Calculated properties

compound, space group, theory, result, lab value
ordered ZnGe0.5Si0.5P2, #82, HSE06, calculated min. direct gap 2.09 eV; density 3.76 g/cm3; E_hull (compound itself excluded from the hull) 0 meV per atom, -
GaGeSe3, #162, HSE06, calculated min. direct gap 1.63 eV, -
ScCrTeO6, P321, HSE06, calculated min. direct gap 4.46 eV, -
Sr2GeO4, I4/mmm, HSE06, calculated min. direct gap 5.00 eV; calculated E_gap with SO coupling 4.59 eV, -
NaPSr, #189, HSE06, calculated min. direct gap 2.05 eV, -
GaAl4Sb5, Imm2, HSE06, calculated min. direct gap 1.85 eV, "Al0.8Ga0.2Sb (alloy, F-43m): band gap 1.49 eV (300 K, cast ingot, p-type 8.6e17 to 2.8e18 cm-3, optical)"
NASICON-type AgO12P3Ti2, -, HSE06, calculated min. direct gap 3.75 eV; calculated E_gap with SO coupling 3.65 eV, -
Al4GeTe4, #82, HSE06, calculated min. direct gap 2.58 eV; calculated E_gap with SO coupling 1.99 eV, -
B2BaS4, #9, HSE06, calculated min. direct gap 3.69 eV; calculated E_gap with SO coupling 3.59 eV, -
ordered Mg0.5Cd0.5SiP2, #82, HSE06, calculated min. direct gap 2.12 eV, -
H2NNa3O3Si, #2, HSE06, calculated min. direct gap 5.43 eV, -
BaHgO2, #166, HSE06, calculated min. direct gap 3.99 eV; calculated E_gap with SO coupling 3.91 eV, -
tetragonal GeO2, -, HSE06, calculated min. direct gap 3.65 eV, band gap 4.68 eV (rutile)
β-SeSn, #63, HSE06, calculated min. direct gap 0.72 eV, "SeSn (orthorhombic layered Pmcn, Pnma): smallest direct gap 1.05 eV (300 K, polarised white-light reflection/transmission)"
GaGeNaS4, #14, HSE06, calculated min. direct gap 3.92 eV; calculated E_gap with SO coupling 3.82 eV, -
GeNi2O4, #227, HSE06, calculated min. direct gap 3.88 eV, -
Ag2Se2SnTe, #36, HSE06, calculated min. direct gap 0.75 eV; calculated E_gap with SO coupling 0.62 eV, -
FeO6SrTe, #5, HSE06, calculated min. direct gap 2.25 eV; calculated E_gap with SO coupling 2.11 eV; density 4.96 g/cm3; E_hull (compound itself excluded from the hull) 50 meV per atom, -
GeNaO5Sb, #15, HSE06, calculated min. direct gap 4.23 eV; calculated E_gap with SO coupling 4.24 eV, -
BaGa2Se6Si, #1, HSE06, calculated min. direct gap 3.21 eV, "BaGa2Se6Si (trigonal, R3): band gap 2.88 eV"
BiOS, #139, HSE06, calculated min. direct gap 1.77 eV; calculated E_gap with SO coupling 0.93 eV, -
Cu2HgSiTe4, #121, HSE06+D3, calculated min. direct gap 1.01 eV; calculated E_gap with SO coupling 0.72 eV; density 6.73 g/cm3; E_hull (compound itself excluded from the hull) -16 meV per atom, "density 6.5416 g/cm³ (tetragonal, calculated from X-ray cell)"
O6Pb2TaTl, #12, HSE06, calculated min. direct gap 2.80 eV; calculated E_gap with SO coupling 2.54 eV; density 10.47 g/cm3; E_hull (compound itself excluded from the hull) 78 meV per atom, -
AsBr4Cs, #12, HSE06, calculated min. direct gap 3.45 eV; calculated E_gap with SO coupling 3.29 eV, -